Computed values

Formula, Symmetry, Case, Method, Remark, Result, experiment
Zr2CoGa3, "P6_3/mmc, no. 194", -, PBEsol, -, formation energy -0.57 eV per atom, -
InS, "Pnnm, no. 58", -, HSE06, -, theoretical widest gap near the Fermi level 2.526 eV; theoretical gap between filled and empty levels 2.526 eV, "band gap = 1.9 eV (single crystal, 300 K, optical measurements)"
Pt2Au, "P-3m1, no. 164", "(0001) surface, 13.9 Å thick film", PBEsol, -, surface energy 1.66 J/m², -
PdNi2Al3, "P4/mmm, no. 123", "(110) surface, 8.2 Å thick film", r2SCAN, -, mean distance to the nearest neighbour 2.452 Å; distance between the film's outermost nuclei 6.319 Å; shortest distance between two atoms 2.359 Å, -
ordered Mg2Sn0.5Si0.5O4, "C2/m, no. 12", -, HSE06, -, lattice constant a 10.29 Å; lattice constant b 5.903 Å; lattice constant c 5.947 Å, -
Mn2Co4Ga2C, "I4/mmm, no. 139", "(101) surface, 8.4 Å thick film", r2SCAN, -, density of states within about 0.2 eV of the Fermi level 0.318 states/eV per atom; spin polarisation near the Fermi level 26.42 %; largest spin moment on one atom 3.472 μB, -
HfTaS2Se2, P3m1, "Cl substituting for S (next to 3 Hf), 1 in 8", r²SCAN+D3(BJ), -, lattice constant a 3.547 Å; lattice constant c 12.19 Å; mean distance from the doped site to its 3 nearest neighbours 2.625 Å; change in volume per atom -0.122 %, -
Pt5Pd2Zn, "I4/mmm, no. 139", "Ir on the Pt site (Ir_{Pt}) (next to 8 Pt and 4 Zn), substituted fraction x = 1/25", PET-OMat-S (machine-learned potential), -, substitution energy 0.38 eV, -
C54 RuAl2, -, "(100) surface, 3.5 Å thick film", SCAN, -, work function 3.82 eV, -
Pb2As3O6Br, P21/m, "Te substituting for Br, 1 in 4", PBEsol, -, theoretical widest gap near the Fermi level 2.239 eV; theoretical gap between filled and empty levels 0.235 eV, -
Al4Zr2C5, "C2/m, no. 12", "Mo on the Zr site (Mo_{Zr}), substituted fraction x = 1/6", LDA, -, density of states within about 0.4 eV of the Fermi level 0.195 states/eV per atom, -
Ti2TaVO8, Imm2, -, r2SCAN, -, theoretical band gap 0.32 eV, -
HfZrTi2S8, -, "Sb substituting for Ti in a sheet, 1 in 6", r2SCAN, doubtful, substitution energy 4.07 eV, -
V2WSi3Ge3, "C2, no. 5", -, PBEsol, -, density of states within about 0.4 eV of the Fermi level 0.439 states/eV per atom; energy of mixing from V2WSi6 and V2WGe6 in the C222 structure 30.51 meV/atom, -
BaSr2Ca4, "P3m1, no. 156", "(11-20) surface, 10.0 Å thick film", AM05, -, work function 1.08 eV, -
BaIn2O4, "R-3m, no. 166", -, HSE06, -, theoretical band gap 2.34 eV, "BaIn2O4 (monoclinic, P21/c): band gap = 2.8 eV (powder, diffuse reflectance)"
ordered In0.125Ga0.625Al0.25N, "P-4m2, no. 115", "neutral N monovacancy (V_{N}) (next to 1 Al, 2 Ga and 1 In), supercell size: 32 atoms, reference: pure elements", r²SCAN+D4, -, formation energy 3.99 eV, -
BaLaAu2Zn2, "P-3m1, no. 164", "Al on the Zn site (Al_{Zn}), substituted fraction x = 1/8", r²SCAN+SOC, -, density of states within about 0.4 eV of the Fermi level 0.672 states/eV per atom, -
Sr2Cu3O5, "Cmmm, no. 65", "Ag on the Sr site (Ag_{Sr}), substituted fraction x = 1/8", r2SCAN, -, density of states within about 0.4 eV of the Fermi level 0.266 states/eV per atom, -
Ta5W2VC8, "Cm, no. 8", "neutral W monovacancy (v_{W}) (site 1 of 2), 48-atom supercell", r²SCAN+D3(BJ)-ATM, "doubtful: the average over energy may be far from the value at the Fermi level itself, and can even change the other way", density of states within about 0.4 eV of the Fermi level 0.324 states/eV per atom, -
RhCo5Ni2, "Pmmn, no. 59", -, PBEsol, -, density of states within about 0.4 eV of the Fermi level 0.971 states/eV per atom; spin polarisation near the Fermi level -42.12 %; shear modulus (Hill average) 113.2 GPa; Young's modulus (Hill average) 293.7 GPa; largest spin moment on one atom 1.791 μB; Poisson's ratio (Hill average) 0.298, -
ceria (CeO2), Fm-3m, "neutral Ce vacancy, 48-atom cell, O-rich", PBEsol, doubtful, formation energy 6.68 eV, -
ScHfP2, R-3m, "(10-10) surface, 10.6 Å film", r2SCAN, -, theoretical band gap 0.00 eV, -
NaLi2LaP2, "P-3m1, no. 164", "(11-20) surface, 10.7 Å thick film", HSE12, -, theoretical smallest direct gap 1.940 eV, -
ordered Hf0.5Zr0.5SnSe4, -, 2D sheet, MACE-MPA-0 (machine-learned potential), -, formation energy -0.81 eV per atom, -
Y3FeAg, "P2_1/m, no. 11", "(010) surface, 5.7 Å thick film", HSE06, doubtful: it includes the strain energy of another functional's geometry, surface energy 0.96 J/m², -
WN2, "P6_422, no. 181", "(10-11) surface, 15.8 Å thick film", PBEsol, -, surface energy 1.66 J/m², -
HfTiNi2Si2, Pmn21, "neutral Hf vacancy, 24-atom cell, from the pure elements", PBEsol, -, formation energy 4.13 eV, -
D019 MoCo3, P63/mmc, "Fe substituting for Mo, 1 in 6", PBEsol, -, lattice constant a 5.020 Å; lattice constant c 4.026 Å; mean distance from the doped site to its 12 nearest neighbours 2.491 Å; change in volume per atom -0.861 %, -
BaMgZn2Ga2, "P-3m1, no. 164", "(11-20) surface, 8.8 Å thick film", r2SCAN, -, mean distance to the nearest neighbour 2.748 Å; distance between the film's outermost nuclei 6.963 Å; shortest distance between two atoms 2.504 Å, -
ThNAt, "P4/nmm, no. 129", "2D sheet, 2 layers thick", r²SCAN+rVV10, -, electron affinity 2.84 eV, -
ZnTe, C222, -, PBEsol+D3, -, volume 25.0 Å³ per atom, ZnTe (F-43m): volume = 28.08 Å³/atom (diffraction)